First-principles data

Hf2MoCr3 (R-3m, no. 166) by optB88-vdW → cell volume per atom 16 Å3/atom
La2MgN2 (I4/mmm) by optB86b-vdW → cell volume per atom 19 Å3/atom
Gd2Ni2O5 (P4/mmm, no. 123) by r²SCAN+U → cell volume per atom 12 Å3/atom
ZnInPS (R3m, no. 160) by HSE06+D3 → cell volume per atom 22 Å3/atom
VRh (Cmmm, no. 65) by r2SCAN → cell volume per atom 14 Å3/atom; vs measured: VRh (P4/mmm): volume 13.58 Å³/atom (diffraction)
SrLa8Ir4 (C2/m, no. 12) by r2SCAN → cell volume per atom 36 Å3/atom
CaGeF6 (Fm-3m, no. 225) by r2SCAN → cell volume per atom 16 Å3/atom
Ge by r2SCAN → cell volume per atom 23 Å3/atom; vs measured: volume 22.63 Å³/atom (298 K, diffraction)